* Tl2NiF4 (I4/mmm): r2SCAN+rVV10 largest atomic moment 1.68 μB, magnetisation 0.00 T, lead of parallel spins over the best other order -77 meV per magnetic atom
* rubidium hexafluorozirconate (P-3m1): HSE06 computed least direct gap 9.12 eV
* Ag2InGaS4 (I-4): r2SCAN+rVV10 density 4.83 g/cm³, energy above competing phases 0 meV/atom, cohesive energy 3.63 eV/atom
* Cr3BC (Cmcm): PBE net moment 0.00 μB per atom
* ZnNiAl4O8 (F-43m): r2SCAN+U largest atomic moment 1.68 μB, magnetisation 0.00 T, lead of parallel spins over the best other order -2 meV per magnetic atom
* Rb4Pb2Ti3O7 (P-1), no spin: r2SCAN+rVV10 density 4.70 g/cm³, cohesive energy 5.13 eV/atom
* Ni3O4 (C2/m): r2SCAN+U density 5.83 g/cm³, states at Fermi level 0.117 per eV per atom
* AgZnVO4 (Cc): r2SCAN shear modulus 10.2 GPa, Young's modulus 29 GPa
* CuScS2 (P3m1): r2SCAN electronic permittivity by r2SCAN 9.34
* BaMg2O3 (I4/mmm): r2SCAN volume 13.3 Å³ per atom
* Cs2SrCaCl6 (Fm-3m): HSE06 computed band gap 6.61 eV
* InAlAs2 (R3m): r2SCAN energy of formation -0.48 eV per atom
* Mg2NiGa (F-43m): PBE density 4.69 g/cm³, energy above competing phases 149 meV/atom, cohesive energy 2.72 eV/atom, states at Fermi level 0.32 per eV per atom
* KFe3O5 (R32): r2SCAN largest atomic moment 3.81 μB, magnetisation 0.00 T, lead of parallel spins over the best other order -380 meV per magnetic atom
* NiFeF6 (P-1): r2SCAN+U computed band gap 0.00 eV
* LiCa (Pm-3m): r2SCAN density 1.21 g/cm³, energy above competing phases 20 meV/atom, cohesive energy 1.83 eV/atom, states at Fermi level 0.82 per eV per atom
* Ag2TiCl6 (R-3): r2SCAN+rVV10 density 3.91 g/cm³, energy above competing phases 6 meV/atom, cohesive energy 3.45 eV/atom
* CsLuS2 (R-3m): PBE net moment 0.00 μB per atom
* rutile vanadium dioxide (P42/mnm): r2SCAN+U largest atomic moment 0.85 μB, magnetisation 0.40 T
* LiNi2Ga4 (P4/mmm): r2SCAN net moment 0.00 μB per atom
* SrAlSiH (P-3m1): r2SCANh computed least direct gap 1.02 eV, density 3.09 g/cm³
* ErCrO4 (I41/amd): r2SCAN+U energy of formation -2.82 eV per atom
* Cu3V2F12 (P-1): r2SCAN+U largest atomic moment 1.29 μB, magnetisation 0.06 T, size of the spin polarisation at Fermi level 100 %
* CoSb2O4 (P42/mbc): a study of an altermagnet's splitting in HSE06 (with r2SCAN+U's k-mesh correction) (remark: from a coarse k-mesh) mean altermagnetic splitting in HSE06 0.031 eV
* ScTi2B6 (P6/mmm): PBE bulk modulus 230 GPa
* ThCr2Si2-type SrCo2Si2: r2SCAN density 5.26 g/cm³, energy above competing phases -10 meV/atom, cohesive energy 4.57 eV/atom, states at Fermi level 0.32 per eV per atom
* RbScCl3 (P63/mmc): r2SCAN volume 27.3 Å³ per atom
* WTeSe (Cm): r2SCAN+rVV10 energy of formation -0.32 eV per atom
* Li2RhAl (F-43m): r2SCAN volume 13.2 Å³ per atom [observed: volume 13.57 Å³/atom (diffraction)]
* Rb2CoF5 (P4/mmm): r2SCAN+U volume 18.7 Å³ per atom
* VOF (Pmn21): r2SCAN largest atomic moment 1.52 μB, magnetisation 0.72 T, size of the spin polarisation at Fermi level 100 %, lead of parallel spins over the best other order 4 meV per magnetic atom
* LiSc2NbC2 (R-3m): r2SCAN energy of formation -0.56 eV per atom